Simulation summary

Calculations on Sr2Ca2SnGe (Pmn21) with DFT-HSE06 yield a calculated bandgap energy of 0.7 eV.
With DFT-PBEsol, we obtain for a neutral missing zirconium atom in ZrTiH2 (Pmmm) (periodic cell with 32 atoms) an average outward movement of the atoms coordinating the defect site of -0.216 angstrom and a largest displacement of a host atom of 0.299 angstrom.
Calculations on PdSe2 (Pa-3) with DFT-r2SCAN yield a near-Fermi-level density of states (DOS, window half-width ≈ 0.4 eV) of 0.547 states/eV per atom.
Calculations on neutral antisite carbon on the sulfur sublattice in Na2Mn2CS (P4mm) (periodic cell with 24 atoms) with DFT-PBEsol yield an average outward movement of the atoms coordinating the defect site of 0.018 angstrom and a largest displacement of a host atom of 0.124 angstrom.
Calculations on the (0001) surface of α-quartz silica (11.0 Å slab) with PBE0@PBE yield a conduction band minimum below the vacuum level of 3.8 eV. In the lab, SiO2 (phase not stated) shows an electron affinity of 0.9 eV.
With WC, we obtain for a (100)-oriented slab of MgZn (~8 Å thick ({11-20} of the parent hexagonal lattice)) a near-Fermi-level density of states (DOS, window half-width ≈ 0.2 eV) of 0.402 states/eV per atom.
Calculations on a 2D slab of cadmium chloride (CdCl2) (R-3m) (2-layer slab) with DFT-PBE yield an ionization potential of 8.0 eV.
With MACE-MPA-0 (machine-learned potential), we obtain for Ga6AlInO12 (P1) an enthalpy of formation of -2.1 eV per atom.
With non-SCC DFTB (tight binding), we obtain for β-silicon nitride an atomic volume of 10 Å³ per atom. When it is measured, the volume is 10.39 Å³/atom (150 K, diffraction).
With PET-OMat-S (machine-learned potential), we obtain for a neutral missing silicon atom in B20 iron monosilicide (32-atom cell, Si-rich growth conditions) an E_form of 3.0 eV.
Calculations on the (110) surface of magnesium metavanadate (MgV2O6) (C2/m) (9.8 Å slab) with LAK yield an ionization potential of 7.8 eV.
Calculations on the (110) surface of CsCl-type LaHg (Pm-3m) (13.8 Å film) with DFT-r2SCAN yield a workfunction of 3.2 eV.
With DFT (LDA), we obtain for Tl4In4ICl3Br4 (I4mm) an enthalpy of formation of -0.9 eV per atom.
Calculations on Bi2Sb2S3Se3 (P1) with HSE06@PBE yield a calculated bandgap energy of 0.7 eV.
With DFT-PBE, we obtain for substitutional nitrogen on the carbon site (next to 3 Si and 1 V) in Ta2VSi3C6 (P3m1) (4.17% N doping) a lattice constant a of 3.188 angstrom, a lattice parameter c of 16.24 angstrom, a mean dopant-site bond length (CN = 4) of 1.965 angstrom and a change in cell volume per atom of -0.267 %.
Calculations on neutral antisite aluminum on the gallium sublattice (site 3 of 3) in Ga3AlO6 (Cm) (vs. pure elements, 30 atoms/cell) with DFT-PBEsol (remark: doubtful: it includes the strain energy of another functional's geometry) yield an E_form of -2.7 eV.
With DFT-r2SCAN, we obtain for a (110)-oriented slab of CoFe (approx. thickness 10 Å, Al instead of the outermost Fe) a total magnetic moment per atom of 1.6 μ_B/atom.
With DFT (LDA), we obtain for CsRbScTlCl6 (F-43m) (remark: doubtful: the cell and its end members may not have kept one structure) an E_mix (ref. Cs2ScTlCl6 and Rb2ScTlCl6, both Fm-3m) of 0.134 meV/atom.
With DFT-PBEsol, we obtain for Sr3CdF8 (Pm-3m) a bulk modulus K of 81 GPa.
With optB88-vdW, we obtain for Cs2TiBrI2Cl3 (Cm) an atomic volume of 35 Å³ per atom.
Calculations on Fe4Co (R-3m) with MS2 yield a near-Fermi-level density of states (DOS, window half-width ≈ 0.4 eV) of 0.596 states/eV per atom, an electron spin polarization in an energy window around EF of -10.35 % and a maximum local spin moment of 2.675 Bohr magnetons.
Calculations on substitutional antimony on the germanium site (site 1 of 2) in germanium diselenide (GeSe2) (Fdd2) (8.33% Sb doping) with DFT-PBE yield a lattice constant a of 11.80 angstrom, a b lattice parameter of 24.54 angstrom, a lattice parameter c of 8.511 angstrom, a mean dopant-site bond length (CN = 4) of 2.702 angstrom and a change in cell volume per atom of 0.467 %.
Calculations on a neutral O interstitial in MoSi2-type Hf2Cu (I4/mmm) (27-atom cell) with DFT-PBE yield a near-Fermi-level density of states (DOS, window half-width ≈ 0.4 eV) of 0.583 states/eV per atom.
Calculations on the (100) surface of NiIrSi2 (Pmn21) (5.2 Å film) with vdW-DF-cx yield a workfunction of 5.0 eV.